compound; symmetry; case; experiment; functional; V/N [Å³/atom]
Sr3ZrTi2O9; Cmmm; -1.5% biaxial strain in the (001) plane; -; MACE-MPA-0+D3(BJ) (machine-learned potential); 12.6
Al2B3N5; R3m; -1.5% uniaxial strain along [0001]; -; SevenNet-0 (machine-learned potential); 7.7
arsenopyrite-type CoSb2; -; -; -; PET-OMat-S (machine-learned potential); 20.4
tetragonal PbO; -; -0.5% biaxial strain in the (001) plane; unstrained PbO (P4/nmm): volume 19.67 Å³/atom (182 K, diffraction); LDA; 19.0
Sn3Pb3Si2; Pmm2; -; -; r²SCAN; 33.4
H3TeCCl3; P21/c; -1% uniaxial strain along [010]; unstrained H3TeCCl3 (P21/c): volume 18.84 Å³/atom (diffraction); rev-vdW-DF2; 18.5
Ta3Co8Al; R3m; at 5 GPa; -; PET-OMat-S (machine-learned potential); 12.1
Ge3Si5; Amm2; -; -; GFN1-xTB (tight binding); 22.8